{"formula": "As₂Ga₂In₃Sb₃", "sg": "No. 119", "xc": "PBEsol", "C44 [GPa]": 31.73, "ν (Hill average)": 0.290, "calculated Vickers hardness (empirical relation) [GPa]": 3.704, "longitudinal wave velocity of the polycrystalline aggregate [km s⁻¹]": 3.847, "polycrystalline transverse sound velocity [km s⁻¹]": 2.091, "θ_D^el [K]": 224.6}
{"formula": "Ir₅Rh₄", "sg": "No. 139", "case": "(1 0 0) surface, d_slab = 16.1 Å", "xc": "PBEsol", "workfunction [eV]": 4.8}
{"formula": "MgNiP", "sg": "No. 129", "case": "(1 0 0) surface, d_slab = 5.6 Å", "xc": "SCAN+rVV10", "remark": "doubtful: it includes the strain energy of another functional's geometry", "surface energy [J m-2]": 1.3}
{"formula": "Pb2FeTaO6", "sg": "Amm2", "xc": "r2SCAN+rVV10", "remark": "not the ground state", "largest on-site spin moment [Bohr magnetons]": 4.003, "experiment": "Pb2FeTaO6 (alloy, R3m): ordered moment 3.08 μB (for Fe, 10 K, neutron powder diffraction)"}